{"compound": "Sb4Se3Te3", "space_group": "#31", "method": "PBE+D3(BJ)", "remark": "without LO-TO splitting", "highest phonon wavenumber at q = 0 (without LO–TO splitting) [cm⁻¹]": 197}
{"compound": "In4AsN2Sb", "space_group": "#25", "method": "PET-MAD-S 1.6 (machine-learned potential)", "remark": "doubtful: the cell and its end members may not have kept one structure", "alloy formation enthalpy from the Pmm2 parent compounds In4As3Sb and In4N3Sb [meV atom⁻¹]": 116.0}
{"compound": "(100)-oriented NaLiAl2Se4 surface", "space_group": "#20", "system": "9.1 Å film", "method": "HSE06@PBE", "conduction band minimum below the vacuum level [eV]": 3.24}
{"compound": "(10-10)-oriented TiNbRu4Al2 surface", "space_group": "#166", "system": "3.7 Å film", "method": "PBEsol", "D(E) averaged from about 0.2 eV below to about 0.2 eV above EF [states/eV per atom]": 0.975}
{"compound": "Al5InGa2P6As2", "space_group": "#1", "method": "r²SCAN", "a-axis lattice constant [Å]": 7.569, "lattice parameter b [Å]": 7.573, "lattice parameter c [Å]": 7.864}
{"compound": "Ni3Sn2Bi2", "space_group": "C2/m", "system": "(001) surface, 15.6 Å film", "method": "PET-OMat-S (machine-learned potential)", "γ_surf [J/m2]": 0.54}
{"compound": "alpha-SnO", "space_group": "P4/nmm", "system": "sheet, 1 layer", "experimental value": "SnO (P4/nmm): electron affinity = 3.8 eV (printed film about 4 nm thick, UPS)", "method": "rev-vdW-DF2", "conduction band minimum below the vacuum level [eV]": 2.57}
{"compound": "(11-20)-oriented RuRh surface", "space_group": "#166", "system": "4.0 Å film", "method": "PET-OMAD-S (machine-learned potential)", "γ_surf [J/m2]": 2.92}
{"compound": "(111)-oriented germanium surface", "system": "6.7 Å film, hydrogen-capped", "method": "HSE06", "conduction band minimum below the vacuum level [eV]": 3.78}
{"compound": "(11-20)-oriented YAlN2 surface", "space_group": "#156", "system": "6.9 Å film", "method": "PBE", "ionization energy [eV]": 3.55}
{"compound": "Y2ScAlN4", "space_group": "#166", "method": "B3LYP", "computed largest energy gap near the Fermi level [eV]": 1.685, "computed energy of the lowest unoccupied state relative to the highest occupied state [eV]": 1.685}
{"compound": "BiSbTe3", "space_group": "#160", "system": "isolated sheet, 3 layers", "method": "PBE+D3(BJ)", "mean nearest-neighbour distance [Å]": 3.053, "distance between the outermost atomic planes [Å]": 27.65, "mean spacing of neighbouring layers [Å]": 10.10}
{"compound": "CuAg3O2", "space_group": "#166", "method": "r²SCAN", "heat of formation [eV atom⁻¹]": -0.26}
{"compound": "lithium nitrate", "space_group": "#167", "experimental value": "formation enthalpy = -482.9 kJ/mol (298.15 K, National Bureau of Standards evaluation of thermochemical measurements)", "method": "LDA", "heat of formation [eV atom⁻¹]": -1.35}
{"compound": "GaAlS3", "space_group": "#2", "method": "PBE", "computed largest energy gap near the Fermi level [eV]": 1.412, "computed energy of the lowest unoccupied state relative to the highest occupied state [eV]": 1.412}
{"compound": "Mo2ReS5Se", "space_group": "Cm", "system": "sheet, 1 layer", "method": "PET-OMat-S (machine-learned potential)", "remark": "doubtful: it includes the strain energy of another functional's geometry", "heat of formation [eV atom⁻¹]": -0.69}